Simulation summary

Crystal & Space group & System & Functional & Remark & Result & measured \\
\hline
layered hexagonal ZnO alloyed with Mg (66.7% of the cation sublattice), flat layers imposed & - & stress-free, Mg$_{32}$Zn$_{16}$O$_{48}$ SQS supercell, one configuration & LDA & not checked against measurements & unit-cell edge length a 3.434 Å; c 4.204 Å & - \\
L12 PdCu$_{3}$ & - & - & r²SCAN with spin–orbit coupling & not checked against measurements & S$_{F}$, summed over both spins 36.9 Å⁻²; ⟨v$_{F}$⟩ 8.52 ×10⁵ m/s; DOS at E$_{F}$ 0.386 states/(eV atom) & - \\
B2 rhodium aluminide & #221 & - & r²SCAN+rVV10//rev-vdW-DF2 in VASP & - & formation enthalpy -1.2 eV per atom & formation enthalpy -212.7 kJ/mol (powder, direct synthesis calorimetry) \\
gaseous RhF2(NH2) & - & name: amidodifluororhodium & ωB97X-D3(BJ) & a ground state's spin is unsure & r(Rh-F) (center to ligand) 1.885 Å; Rh-N internuclear distance 1.833 Å; ∠F–Rh–F 176 °; F-Rh-N bond angle 92 ° & - \\
the gas-phase dissociative electron attachment e⁻ + CH2FCF3 → CF3CHF⁻ + H & - & parent molecule: 1,1,1,2-tetrafluoroethane & CCSD(T)//ωB97X-D3(BJ) & not checked against measurements & reaction threshold energy from thermochemistry at 0 K 2.86 eV & - \\
clean Cu(111) & - & C atom (in C2H5; bonded to 2 H and C, and to 3 Cu of the surface) of reacted ZnEt2 (split into C2H5Zn (on Cu) and C2H5 (on Cu)), θ = 0.67 nm⁻² & r²SCAN ΔSCF on r²SCAN+rVV10 geometries & not checked against measurements; other products may be lower & core-level C 1s binding-energy shift (relative to C bonded to 2 H, C and Zn in gaseous ZnEt2, after adding the adsorbate-free surface's work function) -0.94 eV; initial-state part of the C 1s shift (relative to C bonded to 2 H, C and Zn in gaseous ZnEt2, after adding the adsorbate-free surface's work function) 2.12 eV; final-state (screening) part of the C 1s shift (relative to C bonded to 2 H, C and Zn in gaseous ZnEt2, after adding the adsorbate-free surface's work function) -3.06 eV & - \\
amorphous Al$_{2}$O$_{3}$ surface with an OH density of 7.2 nm⁻² & - & Mo(C6H6)2 adsorbed, 10 Pa gas pressure, 1.11 nm² cell & transition-state theory on rev-vdW-DF2//r²SCAN+rVV10 & not checked against measurements; a structure isn't fully relaxed; one patch of a glass that a learned potential made; the slab has a lower form & common logarithm of the fraction of sites occupied by the intact molecule at equilibrium at 250 °C, disregarding reactions -5.8 & - \\
reaction of adsorbed MoOF$_{4}$ with adsorbed Si(CH$_{3}$)$_{3}$ to form adsorbed MoOF$_{3}$ and SiF(CH$_{3}$)$_{3}$ on Mo(110) & - & - & harmonic transition-state theory on rev-vdW-DF2 & this method missed its lab check on barriers; only an estimate, as no saddle converged & common logarithm of the rate constant of the forward reaction in s⁻¹ per site, at 200 °C and unit coverages 7.7; common logarithm of the rate constant of the forward reaction in s⁻¹ per site, at 300 °C and unit coverages 8.8; common logarithm of the rate constant of the forward reaction in s⁻¹ per site, at 400 °C and unit coverages 9.5; log10 of the site-normalized backward rate constant in s⁻¹ at unit coverages, 300 °C 6.7 & - \\